Q: What does SCAN give for an atomically thin sheet of bismuth iodide BiI3 (P-31m) (layer count 1)?
A: The calculated band gap E_g is 2.74 eV.
Experiment gives BiI3 (6-layer polytype, R-3) a band gap of 2.8 eV (film, 1 layer, scanning tunnelling spectroscopy).

Task: estimate the PBE result for SnZrLaKO6 (I4/mmm) (remark: doubtful).
Answer: harmonic average of the effective mass of holes over crystal directions 1.570 mₑ

Task: estimate the PBE result for PbSnSi3CGe4 (Cm) (remark: doubtful: the cell and its end members may not have kept one structure).
Answer: formation energy referenced to the Cm phases of Sn2Si3CGe4 and Pb2Si3CGe4 24.83 meV/atom

Task: estimate the HSE06@PBE result for the (10-10) surface of aluminum indium gallium arsenide AlIn2Ga3As6 (P31m) (12.3 Å thick).
Answer: calculated band gap E_g 1.64 eV

Q: What does HSE06@PBE give for PNbO4 (Pna2_1)?
A: The calculated band gap E_g is 3.70 eV.

Q: What does PBEsol give for Cs2Pb2Cl3I3 (Pmmm)?
A: The harmonic average of the effective mass of holes over crystal directions is 0.153 mₑ.

Task: estimate the r2SCAN+D4 result for Ga3Li2NaS3Se3 (P31m) (remark: doubtful).
Answer: harmonic average of the effective mass of holes over crystal directions 0.539 mₑ

Q: What does WC give for SnGe2SiO8 (P-1)?
A: The CBM effective mass is 0.22 mₑ.

Q: What does PET-OMat-S (machine-learned potential) give for WCu5 intermetallic (P6_322) (remark: without LO-TO splitting)?
A: The ω_max(Γ) is 227 cm-1.

Q: What does LDA give for a neutral As interstitial in In2GaPAs2 (P3m1) (24-atom cell, from the pure elements) (remark: doubtful: it includes the strain energy of another functional's geometry)?
A: The formation energy E_f is 1.61 eV.

Task: estimate the r2SCAN result for the (001) surface of S-phase Al2CuMg (10.7 Å thick).
Answer: work function φ 4.29 eV

Q: What does PET-MAD-S 1.6 (machine-learned potential) give for Ga6P2As3Sb (Cm)?
A: The atomic volume is 22.8 Å³ per atom.